HSE06 gives α-Sr2GeN2 a calculated minimum direct band gap of 0.33 eV and a calculated SOC-corrected band gap of 0.32 eV. HSE06 predicts that In2SiO4F2 (Pnma) has a calculated minimum direct band gap of 4.73 eV and a calculated SOC-corrected band gap of 4.46 eV. HSE06 predicts that CaAlSnN3 (Cc) has a calculated minimum direct band gap of 3.21 eV and a mass per unit volume of 4.49 g/cc. HSE06 gives Sn2Al3LaCa2O12 (No. 142) a calculated minimum direct band gap of 5.55 eV and a calculated SOC-corrected band gap of 5.55 eV. HSE06 gives carborundum (No. 187) a calculated minimum direct band gap of 2.91 eV. Experiment gives SiC (3C, F-43m) a smallest direct gap of 6.0 eV (298 K). HSEsol gives Al2CdP4H4 (No. 82) a calculated minimum direct band gap of 3.42 eV, a mass per unit volume of 2.54 g/cc and a decomposition energy ΔEd (compound minus competing phases) of 13 meV/atom. HSE06 gives Be2CaN2 (No. 127) a calculated minimum direct band gap of 2.51 eV. HSE06 gives PtSr2O3 (No. 44) a calculated minimum direct band gap of 2.50 eV and a calculated SOC-corrected band gap of 2.31 eV. r²SCAN predicts that rock-salt burnt lime (No. 225) has a calculated minimum direct band gap of 4.58 eV. In the lab, CaO (Fm-3m) shows a smallest direct gap of 7.08 eV (assigned to Γ though others put the least direct gap at X, at an unstated temperature). HSE06 predicts that orthorhombic calcium zirconium trioxide has a calculated minimum direct band gap of 5.64 eV and a calculated SOC-corrected band gap of 5.63 eV. PBEsol predicts that cadmium niobate (No. 46) has a calculated minimum direct band gap of 2.52 eV. HSE06 gives Mg3Bi2O6 (No. 12) a calculated minimum direct band gap of 3.80 eV. HSE06 gives Sc3LuO6 (No. 206) a calculated minimum direct band gap of 5.51 eV, a calculated SOC-corrected band gap of 5.49 eV, a mass per unit volume of 5.44 g/cc and a decomposition energy ΔEd (compound minus competing phases) of 20 meV/atom. HSE06 predicts that Nb4O11 (No. 1) has a calculated minimum direct band gap of 3.48 eV and a calculated SOC-corrected band gap of 3.31 eV. HSE06 predicts that BaAu2O4 (I41/a) has a calculated minimum direct band gap of 3.12 eV. HSE06 gives ZnVO3 (P-1) a calculated minimum direct band gap of 2.66 eV, a mass per unit volume of 5.07 g/cc and a decomposition energy ΔEd (compound minus competing phases) of 59 meV/atom. HSE06 predicts that AuCa8B5N10 (No. 123) has a calculated minimum direct band gap of 2.90 eV and a calculated SOC-corrected band gap of 2.17 eV. HSE06 predicts that LaPaO4 (R-3m) has a calculated minimum direct band gap of 5.19 eV. HSE06 gives BiLi3O3 (No. 148) a calculated minimum direct band gap of 4.17 eV and a calculated SOC-corrected band gap of 3.69 eV. HSE06 gives Si5O(AsO4)6 (R-3) a calculated minimum direct band gap of 5.81 eV. HSE06 predicts that Nd2Te3O12 (No. 164) (remark: 4f levels left out) has a calculated minimum direct band gap of 4.28 eV. HSE06 predicts that Lu2Ge2Se5 (No. 164) has a calculated minimum direct band gap of 1.17 eV and a calculated SOC-corrected band gap of 1.13 eV. HSE06 predicts that orthorhombic silver aluminium oxide has a calculated minimum direct band gap of 2.66 eV and a calculated SOC-corrected band gap of 2.35 eV. In experiments on it, the band gap is 2.95 eV (orthorhombic β). HSE06 gives arsenic anhydride (No. 62) a calculated minimum direct band gap of 2.95 eV, a calculated SOC-corrected band gap of 2.95 eV, a mass per unit volume of 4.74 g/cc and a decomposition energy ΔEd (compound minus competing phases) of 66 meV/atom. Experimentally, As2O5 (phase not stated) has a density of 4.32 g/cm³ (described as amorphous powder).